crystal	space group	case	theory	remark	result	experimental value
cubic perovskite YAlO3	Pm-3m, no. 221	-	SevenNet-0 (machine-learned potential)	-	VRH shear modulus G 111.8 GPa; VRH Young's modulus 282.1 GPa; C11 349.7 GPa; C12 120.8 GPa; C44 110.1 GPa; isotropic Poisson ratio (VRH) 0.261	-
Ba2SrHfTi2O9	Cmmm, no. 65	under biaxial strain of +1% in the (001) plane	MACE-MPA-0 (machine-learned potential)	-	strain energy Es 2.610 meV atom⁻¹; average in-plane stress (σxx + σyy)/2 (tensile > 0) 3.044 GPa	-
ordered AlP0.5As0.5	P-4m2, no. 115	-	PET-OMAD-S (machine-learned potential)	-	lowest q = 0 optical phonon frequency ν_opt (minus sign if imaginary) 108.7 cm-1	-
IrCoSi4	R-3m	-	DFT (PBE)	-	DOS near EF (about ±0.2 eV) 0.364 states/eV per atom	-
CuCdSe2	R3m, no. 160	-	PET-OMat-S (machine-learned potential)	-	cell volume per atom 25 Å³ per atom	-
K2La2V3O10	I4/mmm, no. 139	-	CHGNet 0.3.0 (machine-learned potential)	without LO-TO splitting	highest phonon wavenumber at q = 0 (without LO–TO splitting) 812 cm-1	-
Ca5ZnO6	P-3m1	-	DFT-LDA	-	cell volume per atom 12 Å³ per atom	-
rutile TiO2	-	+1.5% (001) biaxial strain, out-of-plane dimension fixed	PBE0	-	calculated bandgap 4.0 eV	unstrained TiO2 (rutile, P42/mnm): band gap 3.0 eV
GdRu2Fe2Ge2	Pnnm, no. 58	-	PBE+U	-	unit-cell edge length a 7.310 Å; lattice parameter b 7.623 Å; c-axis length 3.918 Å	-
CaSi2	Fm-3m, no. 225	-	PET-MAD-S 1.6 (machine-learned potential)	-	E_f 0.6 eV per atom	CaSi2 (6-layer polytype, R-3m): formation enthalpy -113.4 kJ/mol (powder, 298 K, Knudsen effusion mass spectrometry and microbalance)
Hf2Sn3O10	Cmmm	-	r2SCAN meta-GGA	-	reciprocal of the direction-averaged inverse hole effective mass 1.726 m₀	-
BAlAsSb	P3m1	at 4 GPa	RPBE	-	calculated bandgap 0.0 eV	-